Simulation summary

Formula; Symmetry; System; experiment; Functional; Remark; Result
tetragonal Cd₂HfTiO₆; I4/m, No. 87; -; -; GGA-PBE; -; "ρ_calc 7.431 g cm⁻³; nearest-neighbor distance averaged over all atoms 2.063 angstrom; cell parameter a 5.566 angstrom; c-axis length 7.894 angstrom; average distance from the Ti site to its 6 nearest neighbors 1.976 angstrom"
trigonal ordered Sc₀.₅In₀.₅N; P3m1, No. 156; -; -; GW (G0W0 from PBE); -; theoretical band gap 2.12 eV
tetragonal Pb₂ZrNbO₆; P4/mmm, No. 123; -; -; SevenNet-l3i5 (machine-learned potential); -; incompressibility 152 GPa
marcasite-type RuTe₂; -; -; RuTe2 (Pa-3): highest zone-centre phonon = 247 cm⁻¹ (single crystal, 80 K, far-infrared reflectance peak); GGA-PBEsol; without LO-TO splitting; ω_max(Γ) 243 cm⁻¹
HfZr3Se8; P1; -; -; GGA-PBEsol; -; volume 22.6 Å³/atom
orthorhombic Sn₃CdO₄; Amm2, No. 38; -; -; PBE+D3(BJ); -; volume 17.2 Å³/atom
tetragonal SnSi₅Ge₆; P-4m2, No. 115; -; -; GLLB-SC; -; electron effective mass 0.30 m0
rhombohedral Bi₃AsS₃; R3m, No. 160; -; -; rSCAN; doubtful: it includes the strain energy of another functional's geometry; enthalpy of formation -0.14 eV atom⁻¹
orthorhombic Hf₂PtGa; Pmmm, No. 47; -; -; GGA-PBEsol; -; volume 17.5 Å³/atom
CdPbO2; -; sheet; -; GGA-PBE; -; lowest optical-branch frequency at the BZ center (negative for an imaginary mode) 100.4 cm⁻¹
rhombohedral TaNb₆N₇; R-3m, No. 166; -; -; PET-MAD-S 1.6 (machine-learned potential); -; volume 10.8 Å³/atom
rhombohedral TiZr₂Zn; R-3m, No. 166; lattice parameters set to TiZr₂Al values; -; GGA-PBE; -; "nearest-neighbor distance averaged over all atoms 2.942 angstrom; average distance from the Zn site to its 8 nearest neighbors 2.958 angstrom"
scheelite SrWO₄; I4₁/a, No. 88; -; -; rev-vdW-DF2; -; electron effective mass 2.69 m0
2H-CuGaO2; P63/mmc; +3% biaxial strain in the (0001) plane, other dimensions held; -; GGA-PBEsol; -; electron effective mass 0.43 m0
Sc2InAlN4; Pmmm; at 5 GPa; -; DFT-LDA; -; theoretical minimum direct energy gap 0.724 eV
HfSn2SSe5; -; sheet; -; GGA-PBE; -; "cell parameter a 3.806 angstrom; lattice parameter b 19.92 angstrom; nearest-neighbor distance averaged over all atoms 2.677 angstrom; thickness between the outermost atoms 3.225 angstrom; distance from tin to the closest atom in its first coordination shell 2.616 angstrom; d_max from Sn to its first coordination shell 2.784 angstrom"